DFT results

crystal & symmetry & system & functional & remark & result & expt. \\
\hline
CuCNS & P6_3mc, No. 186 & - & WC & - & average volume per atom 16.6 Å³/atom & CuCNS (Pbca): volume 16.53 Å³/atom (diffraction) \\
AgSbS16F6 & C2/c & at 2 GPa & r2SCAN+D3(BJ) & - & average volume per atom 19.3 Å³/atom & AgSbS16F6 (C2/c) at ambient pressure: volume 21.92 Å³/atom (diffraction) \\
iron (Fe) & Fm-3m, No. 225 & - & EAM (force field) & - & average volume per atom 12.2 Å³/atom & volume 11.58 Å³/atom (diffraction) \\
GePBr & P6_3mc, No. 186 & at 2 GPa & CHGNet 0.3.0+D3(BJ) (machine-learned potential) & without LO-TO splitting & highest-frequency Γ mode without LO–TO splitting 270 cm^-1 & - \\
Bi3Hg4K & P4/mmm, No. 123 & - & HSE12s & - & calculated band-gap energy 0.00 eV & - \\
RhRuZrMg & P-42m, No. 111 & - & r²SCAN & - & lattice parameter a 6.389 Å; lattice constant c 6.301 Å; ρ_calc 8.253 g/cc; avg. NN distance rNN 2.740 Å & - \\
Cu2TiS2Te & Imm2 & - & mBEEF & - & harmonic average of the effective mass of holes over crystal directions 0.582 m_0 & - \\
niobium ditelluride (NbTe2) & Fmm2, No. 42 & - & rVV10 & - & density of states N(E) averaged over approximately EF ± 0.2 eV 1.020 states/eV per atom; average electron speed at the Fermi level 2.353 10⁵ m/s & - \\
rubidium calcium chloride (RbCaCl3) & P4/mbm, No. 127 & - & vdW-DF-cx & doubtful & harmonic average of the effective mass of holes over crystal directions 1.855 m_0 & - \\
Zn3Co2Mn & Cmmm, No. 65 & -0.5% biaxial strain in the (001) plane & GGA-PBEsol & - & average volume per atom 12.0 Å³/atom & - \\
arsenic trisulfide (As2S3) & P-1, No. 2 & +1% uniaxial strain along [010] & HSE06+D3 & - & calculated smallest valence-to-conduction band gap at the same k-point 3.093 eV; energy difference ΔE with respect to the unstrained lattice 0.128 meV per atom; longitudinal stress in uniaxial tension (+) or compression (−) 0.179 GPa & unstrained As2S3 (phase not stated): smallest direct gap 2.9 eV (single crystal, optical absorption and reflectivity) \\
PtPd4Mg5 & P4/mmm, No. 123 & +1.12% shear strain between [100] and [001] & mBEEF & - & energy difference ΔE with respect to the unstrained lattice 0.481 meV per atom; σ_shear 0.900 GPa & - \\
VMgO3 & Cmcm, No. 63 & +1.6% biaxial strain in the (100) plane & DFT-LDA & - & largest atomic spin magnetic moment 0.977 Bohr magnetons & - \\
Sc2MgSiO6 & R-3, No. 148 & - & GGA-PBEsol & - & average volume per atom 9.9 Å³/atom & - \\
C6H10N4O & P-1 & at 1 GPa & r2SCAN+D3(BJ) & doubtful & harmonic average of the effective mass of holes over crystal directions 4.313 m_0 & - \\
InV2O6 & C2/m, No. 12 & +2.25% biaxial strain in the (001) plane, other dimensions held & HSE & - & largest atomic spin magnetic moment 0.591 Bohr magnetons & - \\
cesium hexafluoroplatinate(IV) (Cs2PtF6) & Fm-3m, No. 225 & - & GGA-PBEsol & - & effective mass of electrons 2.55 m_0 & - \\
Rh3V & Pm-3m, No. 221 & +0.8% biaxial strain in the (111) plane & M06-SX & - & calculated band-gap energy 0.00 eV & - \\
HfK2HF5 & Amm2, No. 38 & at 8 GPa & B3PW91 & - & calculated band-gap energy 7.24 eV & - \\
C7BrF4N & Pna21 & at 1 GPa & HSE06+D3 & - & effective mass of electrons 2.83 m_0 & - \\
CrRbSe2O8 & P-3, No. 147 & on the lattice of RbCrS2O8 & LC-ωPBE & - & calculated band-gap energy 10.76 eV & - \\
MgCd3Te4 & I-42m & +1.5% biaxial strain in the (110) plane & GGA-PBEsol & - & calculated smallest valence-to-conduction band gap at the same k-point 0.918 eV & - \\
Al2Ta2Ti & P4/mbm, No. 127 & on the lattice of TiMo2Al2 & r²SCAN & - & C33 306.2 GPa; C44 181.7 GPa; Voigt-Reuss-Hill Poisson ratio ν_VRH 0.249; longitudinal sound velocity vl (polycrystalline) 6.325 km s⁻¹; aggregate shear-wave velocity VS 3.657 km s⁻¹; Debye temperature derived from elastic moduli 485.1 K & - \\
ZnFe3 & I4/mmm, No. 139 & - & GGA-PBEsol & - & average volume per atom 11.6 Å³/atom & - \\